{"compound": "rubidium(I) oxide", "space_group": "P-3m1", "method": "r2SCAN+rVV10", "volume [Å³ per atom]": 28.0, "lab value": "Rb2O (Fm-3m): volume 25.52 Å³/atom (diffraction)"}
{"compound": "Nb2MoRh", "space_group": "P42/mmc", "method": "PBE", "volume [Å³ per atom]": 16.6}
{"compound": "beryllium tungstate", "space_group": "I41/amd", "method": "PBE", "volume [Å³ per atom]": 9.2}
{"compound": "ZrVCrIn", "space_group": "F-43m", "method": "r2SCAN+rVV10", "volume [Å³ per atom]": 18.0}
{"compound": "Tl4SnSBr4", "space_group": "Pm", "method": "r2SCAN+rVV10", "volume [Å³ per atom]": 31.5}
{"compound": "K2LiAlP2", "space_group": "Ibam", "method": "r2SCAN+rVV10", "volume [Å³ per atom]": 22.6}
{"compound": "Ba2TiTaO6", "space_group": "Fm-3m", "method": "r2SCAN", "volume [Å³ per atom]": 13.3}
{"compound": "UTa5Si3", "space_group": "Fmmm", "method": "PBE", "volume [Å³ per atom]": 16.9}
{"compound": "sodium acid fluoride", "space_group": "R-3m", "method": "r2SCAN", "volume [Å³ per atom]": 11.6, "lab value": "volume 11.98 Å³/atom (diffraction)"}
{"compound": "RhZn2", "space_group": "Cmcm", "method": "r2SCAN", "volume [Å³ per atom]": 13.4}
{"compound": "RbPt2S3", "space_group": "R-3m", "method": "r2SCAN", "volume [Å³ per atom]": 24.4}
{"compound": "ZrBeGa", "space_group": "P63/mmc", "method": "r2SCAN", "volume [Å³ per atom]": 15.3}
{"compound": "NaPt2Be", "space_group": "P63/mmc", "method": "r2SCAN+rVV10", "volume [Å³ per atom]": 15.4}
{"compound": "Pr2Cr2Si4C", "space_group": "Cmmm", "method": "PBE", "volume [Å³ per atom]": 16.5}
{"compound": "indium monochloride", "space_group": "Pnma", "method": "PBE", "volume [Å³ per atom]": 31.2, "lab value": "InCl (P213): volume 29.56 Å³/atom (diffraction)"}
{"compound": "P8Cl", "space_group": "C2/m", "method": "r2SCAN+rVV10", "volume [Å³ per atom]": 20.6}
{"compound": "CaPb2TeO6", "space_group": "C2/c", "method": "r2SCAN", "volume [Å³ per atom]": 14.4}
{"compound": "VCoPt", "space_group": "Imm2", "system": "nonmagnetic calculation", "method": "r2SCAN", "volume [Å³ per atom]": 12.7}
{"compound": "NiPd2Te2", "space_group": "Ibam", "method": "r2SCAN", "volume [Å³ per atom]": 18.7}
{"compound": "BeSiO3", "space_group": "Ibam", "method": "HSE06", "volume [Å³ per atom]": 10.6}
{"compound": "CuNi3O4", "space_group": "Cmmm", "method": "r2SCAN+U", "volume [Å³ per atom]": 9.3}
{"compound": "CaMg2Pt", "space_group": "Cmcm", "method": "r2SCAN", "volume [Å³ per atom]": 22.7}
{"compound": "NaCuSiS3", "space_group": "P21", "method": "r2SCAN+rVV10", "volume [Å³ per atom]": 20.1}
{"compound": "Cs3LaF6", "space_group": "R-3", "method": "r2SCAN", "volume [Å³ per atom]": 27.9}